Calculated properties

| compound | space group | system | theory | volume [Å³ per atom] | experimental value |
|---|---|---|---|---|---|
| InAl5N5P | P3m1 | - | DFT (PBE) | 13.0 | - |
| RhMo | R-3m | +2% biaxial strain in the (0001) plane | DFT (PBE) | 15.3 | - |
| Al2PAs | R3m | - | SevenNet-l3i5 (machine-learned potential) | 22.0 | - |
| 1T-platinum(IV) selenide | - | -1% uniaxial strain along [0001] | DFT-LDA | 19.0 | unstrained PtSe2 (P-3m1): volume = 20.18 Å³/atom (diffraction) |
| zinc-blende InP | F-43m | - | DFT (PBE) | 26.4 | volume = 25.41 Å³/atom (diffraction) |
| Pb2TiSnO6 | P4mm | -1.2% uniaxial strain along [001] | DFT-LDA | 12.7 | - |
| Ga4PAs2Sb | P1 | P1 order with 80% unlike pairs | DFT (PBEsol) | 23.3 | - |
| Ge3Si | P-4m2 | - | DFT (PBE) | 22.8 | - |